compound	space group	functional	result	observed
LaSc2BO6	No. 155	MACE-MPA-0 (machine-learned potential)	elastic constant C44 25.40 GPa; Poisson's ratio (Hill average) 0.347; longitudinal speed of sound in a polycrystal 6.091 km/s; transverse speed of sound in a polycrystal 2.949 km/s; elastic Debye temperature 427.5 K	-
MoTiSi2	No. 166	PET-OMat-S (machine-learned potential)	elastic constant C44 86.37 GPa; Poisson's ratio (Hill average) 0.377; longitudinal speed of sound in a polycrystal 5.807 km/s; transverse speed of sound in a polycrystal 2.580 km/s; elastic Debye temperature 344.1 K	-
Ru2PtCoAl2	No. 99	SevenNet-0 (machine-learned potential)	elastic constant C44 69.07 GPa; Poisson's ratio (Hill average) 0.399; longitudinal speed of sound in a polycrystal 4.936 km/s; transverse speed of sound in a polycrystal 2.028 km/s; elastic Debye temperature 287.1 K	-
Na5Sr2As3	I4/mmm	MACE-MPA-0 (machine-learned potential)	elastic constant C44 15.57 GPa; Poisson's ratio (Hill average) 0.266; longitudinal speed of sound in a polycrystal 3.845 km/s; transverse speed of sound in a polycrystal 2.172 km/s; elastic Debye temperature 236.7 K	-
TaAs2	No. 139	PET-MAD-S 1.6 (machine-learned potential)	elastic constant C44 80.94 GPa; Poisson's ratio (Hill average) 0.208; longitudinal speed of sound in a polycrystal 4.793 km/s; transverse speed of sound in a polycrystal 2.912 km/s; elastic Debye temperature 374.9 K	-
In6P5As	No. 156	MACE-MPA-0 (machine-learned potential)	elastic constant C44 23.38 GPa	-
Mo2Nb3N5	No. 166	PET-MAD-S 1.6 (machine-learned potential)	elastic constant C44 126.2 GPa; Poisson's ratio (Hill average) 0.422; longitudinal speed of sound in a polycrystal 6.089 km/s; transverse speed of sound in a polycrystal 2.238 km/s; elastic Debye temperature 344.9 K	-
Hg2Zn2S3Se	P3m1	LDA	elastic constant C44 19.85 GPa; Poisson's ratio (Hill average) 0.354; longitudinal speed of sound in a polycrystal 3.863 km/s; transverse speed of sound in a polycrystal 1.835 km/s; elastic Debye temperature 218.3 K	-
awaruite (Ni3Fe)	-	LDA	elastic constant C44 182.0 GPa; largest spin moment on one atom 2.791 μB; Poisson's ratio (Hill average) 0.300; longitudinal speed of sound in a polycrystal 6.794 km/s; transverse speed of sound in a polycrystal 3.632 km/s; elastic Debye temperature 556.9 K	C44 123 GPa (rectangular parallelepiped resonance), ordered moment 3 μB (for Fe, ordered alloy, approximate value, neutron scattering); Ni3Fe (phase not stated): Debye temperature 400 K (calorimetric, approximate value, specific heat)
HgZnSe2	P3m1	Stillinger-Weber (force field)	elastic constant C44 17.94 GPa	-
Cd2ZnBr6	No. 164	PET-OMAD-S+D3(BJ) (machine-learned potential)	elastic constant C44 8.78 GPa; Poisson's ratio (Hill average) 0.295	-
PbSi5N8	No. 166	MACE-MPA-0+D3(BJ) (machine-learned potential)	elastic constant C44 151.5 GPa; Poisson's ratio (Hill average) 0.209; longitudinal speed of sound in a polycrystal 9.145 km/s; transverse speed of sound in a polycrystal 5.546 km/s; elastic Debye temperature 863.9 K	-